At the DFT (LDA) level, the (100) face of As1 Si1 Ta1 in P4/nmm (8.8 Å thick film) shows an E_vac − E_F of 4.85 eV. At the PBE+D3(BJ) level, an arsenic atom occupying a selenium lattice site (site 4 of 4) in Pt2 S2 Se4 Ti1 in P3m1 (As doping level: 25%) shows a unit cell dimension a of 3.609 Å, a unit-cell edge length c of 15.35 Å, a mean dopant-site bond length (CN = 3) of 2.476 Å and a relative variation of the volume per atom of -2.011 %. According to DFT-PBE, Ca1 Ga2 Pb2 Zr1 in Amm2 has a unit cell dimension a of 4.324 Å, a lattice parameter b of 4.375 Å, a unit-cell edge length c of 16.13 Å, a density of 7.456 g/cm^3, an average nearest-neighbor distance of 2.942 Å and a minimum atomic pair distance r_min of 2.680 Å. At the PBE+D3 level, a nitrogen atom occupying a sulfur lattice site (site 7 of 7) in ordered SnS1.75Se0.25 in Pm (1 out of 14) (remark: doubtful: it includes the strain energy of another functional's geometry) shows a substitution energy of 3.00 eV. According to DFT-PBEsol, Al4 Nb1 Ni2 Ti1 in Pmm2 has an average volume per atom of 14.2 Å^3/atom. At the r²SCAN+rVV10 level, a neutral Mg vacancy in MgZn2Te3 in Imm2 (30-atom cell, from the pure elements) (remark: doubtful) shows a defect formation energy of 3.75 eV. According to HSE06@PBE, the (11-20) surface of CdZnTe2 in P3m1 (4.5 Å film) has a CBM depth below vacuum of 3.01 eV. According to DFT-PBEsol, Mn2SSe in P3m1 (remark: not the ground state) has a net magnetization of 2.46 μB per atom. According to DFT-PBEsol, C substituting for N (site 1 of 2) in Ti2N2O in Cc (8.33% C) has a M_tot per cell of 0.999 Bohr magnetons and a max. atomic spin moment m_s of 0.255 Bohr magnetons. According to DFT (LDA), the (11-20) face of C1 In2 S1 in R3m (3.8 Å thick film) (remark: doubtful: it includes the strain energy of another functional's geometry) has a surface formation energy of 0.87 J/m^2. At the PET-OMat-S (machine-learned potential) level, the (11-20) surface of BeZnSe2 in P3m1 (5.8 Å film) shows a surface formation energy of 0.29 J/m^2. At the DFT-PBEsol level, a neutral aluminum antisite on the gallium site in Al1 Ga1 O3 in R32 (40-atom simulation cell) shows a calculated largest eigenvalue gap in the neighborhood of the Fermi level of 4.117 eV and a calculated E_gap (HOMO-LUMO) of 4.117 eV. Measurements on Al1 Ga1 O3 (alloy, R-3c) find a band gap of 6.45 eV (film, XPS energy-loss onset). At the DFT-PBE level, the (001) face of B1 cesium iodide (15.3 Å thick film) shows an ionization energy of 5.43 eV. In the lab, CsI (Pm-3m) shows an ionisation energy of 6.4 eV (photoemission threshold). At the DFT-PBEsol level, the neutral gallium vacancy (site 3 of 3) in Al3 As1 Ga3 P5 in P3m1 (36-atom simulation cell) (remark: doubtful) shows a M_tot per cell of 0.011 Bohr magnetons and a max. atomic spin moment m_s of 0.001 Bohr magnetons. According to rigid-ion Morse (force field), the (010) face of ordered Sn0.5Ge0.5O2 in Cmmm (13.3 Å thick film) has a surface formation energy of 1.89 J/m^2. According to MACE-MPA-0+D3(BJ) (machine-learned potential), the (010) face of barium disulfide in C2/c (7.2 Å thick film) has a surface formation energy of 0.82 J/m^2.